Experimentally, unstrained NaFeO2 (Pna21) has a volume of 13.60 Å³/atom (diffraction). We ran DFT-PBE on NaFeO₂ (sodium ferrite) (C2/m, No. 12) (+1% biaxial strain in the (100) plane) and found that its average volume per atom is 11.0 Å³ per atom.

We ran Stillinger-Weber (force field) on ZnCd₂Se₃ (I4̄m2, No. 119) (+3% biaxial strain in the (001) plane) and found that its E_strain is 13.76 meV atom⁻¹ and its avg. in-plane stress (+ = tension) is 2.738 GPa.

When ordered Hf₀.₅Ti₀.₅NbN₂ (P2/m, No. 10) (-0.5% uniaxial strain along [001]) is calculated with LAK, the near-Fermi-level density of states (DOS, window half-width ≈ 0.2 eV) is 0.391 states/eV per atom, the E_strain is 0.532 meV atom⁻¹ and the σ (uniaxial, tension positive) is -1.783 GPa.

We ran rev-vdW-DF2 on WSnS₂Se₂ (P3m1, No. 156) and found that its average volume per atom is 22.1 Å³ per atom.

When FeSb₂ (iron diantimonide) (Pnnm, No. 58) is calculated with DFT-r2SCAN (remark: doubtful), the near-Fermi-level density of states (DOS, window half-width ≈ 0.4 eV) is 0.456 states/eV per atom and the spin polarization around the Fermi energy is -50.06 %.

We ran DFT-PBE on ordered Ta₀.₅Nb₀.₅P (Imm2, No. 44) and found that its ΔE vs. C2 order is -0.544 meV atom⁻¹.

Experiment gives unstrained CoO (distorted rocksalt, antiferromagnetic, Fm-3m) a highest zone-centre phonon of 363.1 cm⁻¹ (single crystal, 8 K, infrared reflectivity). When CoO (cobaltous oxide) (P4₂/mmc, No. 131) (on the lattice of PdO) is calculated with PET-OMat-S (machine-learned potential) (remark: without LO-TO splitting), the highest phonon wavenumber at q = 0 (without LO–TO splitting) is 556 cm-1.

We ran revTPSS on CuNiRu₂ (R3̄m, No. 166) (remark: doubtful: it includes the strain energy of another functional's geometry) and found that its enthalpy of formation is 0.24 eV per atom.

When Sn₄PbTe₅ (I4/mmm, No. 139) (+3% biaxial strain in the (100) plane, other dimensions held) is calculated with DFT-PBEsol, the E_strain is 18.04 meV atom⁻¹ and the avg. in-plane stress (+ = tension) is 2.850 GPa.

Experimentally, Ag (Fm-3m) has a volume of 16.87 Å³/atom (diffraction). We ran DFT-PBE on Ag (metallic silver) and found that its average volume per atom is 17.8 Å³ per atom.

We ran MACE-MPA-0 (machine-learned potential) on ordered Na₀.₅Li₀.₅TaSe₃ (Cmmm, No. 65) (remark: without LO-TO splitting) and found that its highest phonon wavenumber at q = 0 (without LO–TO splitting) is 221 cm-1.

When spinel MgGa2O4 (Fd-3m) (at 10 GPa) is calculated with DFT-PBEsol, the computed lowest direct bandgap is 3.673 eV.

We ran HSE06@PBE on ordered Mg₀.₂₅Cd₀.₅Hg₀.₂₅Te (Pm, No. 6) (-2.25% uniaxial strain along [010]) and found that its computed electronic band gap is 1.36 eV.

We ran AM05 on Pd₂Pt₂Co₃Mn (Pmmm, No. 47) and found that its net spin moment is 1.08 μB/atom.

When ordered GeSe₀.₅Te₀.₅ (R3̄m, No. 166) is calculated with DFT (LDA) (remark: doubtful: it includes the strain energy of another functional's geometry), the enthalpy of formation is -0.13 eV per atom.

We ran DFT-PBE on a free-standing 2D crystal of IrCoCl₆ (+0.75% biaxial strain in its plane) and found that its computed lowest direct bandgap is 0.971 eV.

We ran DFT-PBEsol on ordered ZnS₀.₅Te₀.₅ (R3m, No. 160) (+0.75% uniaxial strain along [0001]) (remark: without LO-TO splitting) and found that its highest phonon wavenumber at q = 0 (without LO–TO splitting) is 305 cm-1.

We ran PET-OMat-S (machine-learned potential) on CoPtGeSi (Pm, No. 6) and found that its Hill shear modulus is 70.60 GPa, its Young's modulus E in the Hill approximation is 185.1 GPa, its Hill-averaged Poisson ratio is 0.311, its polycrystalline longitudinal elastic wave velocity v_l is 4.985 km s⁻¹, its transverse acoustic velocity v_T in polycrystalline form is 2.610 km s⁻¹ and its Debye temperature from elastic wave velocities is 358.9 K.

We ran rev-vdW-DF2 on WMoO6 (Pm) (-2% biaxial strain in the (001) plane) and found that its a-axis length is 3.765 Å, its lattice constant b is 3.665 Å, its cell length c is 7.528 Å, its mass per unit volume is 6.169 g/cm³, its mean nearest-neighbour (NN) spacing is 1.784 Å and its min. Mo–1NN distance is 1.677 Å.

When Zr₃Si₃N₈ (R3, No. 146) is calculated with DFT-HSE06, the computed electronic band gap is 3.70 eV.

We ran DFT-PBEsol on NbZrN₂ (P6̄m2, No. 187) and found that its near-Fermi-level density of states (DOS, window half-width ≈ 0.2 eV) is 0.476 states/eV per atom and its avg. Fermi velocity v_F is 5.468 10⁵ m/s.

When InNiLi₂ (F4̄3m, No. 216) is calculated with SevenNet-0 (machine-learned potential), the average volume per atom is 15.2 Å³ per atom.

When LaTh (Pm3̄m, No. 221) (on the lattice of ThDy) is calculated with DFT-PBEsol, the near-Fermi-level density of states (DOS, window half-width ≈ 0.2 eV) is 1.929 states/eV per atom and the avg. Fermi velocity v_F is 3.857 10⁵ m/s.

In experiments on SnS2 (P63mc), a = 3.647, c = 11.811 Å (4-layer polytype). In experiments on SnS2 (berndtite, P-3m1), the density is 4.5 g/cm³ (synthetic). We ran PBE+D3(BJ) on 4H-stannic sulfide and found that its a-axis length is 3.666 Å, its cell length c is 11.63 Å, its mass per unit volume is 4.484 g/cm³ and its mean nearest-neighbour (NN) spacing is 2.582 Å.